Calculations on Al₂InN₃ [Cmc2₁, no. 36] (uniaxially strained by -1.5% along [001]) with r2SCAN+rVV10 yield a hole conductivity effective mass (directional harmonic mean) of 0.778 m_0.
With DFT (LDA), we obtain for ZnMg₂O₃ [P-3m1, no. 164] an electron band mass of 0.31 m_0.
With DFT-PBEsol, we obtain for Ni₉PtFeMn [Amm2, no. 38] (uniaxially strained by +1.5% along [100]) a total magnetic moment per atom of 1.00 μ_B/atom.
Calculations on WSSe [P-3m1, no. 164] (+2.4% biaxial (0001) strain at constant perpendicular cell length) with HSE06@PBE yield a computed electronic band gap of 1.18 eV. Experiment gives WSSe (P3m1) an optical gap of 1.9 eV (film, 1 layer, 0 K, photoluminescence).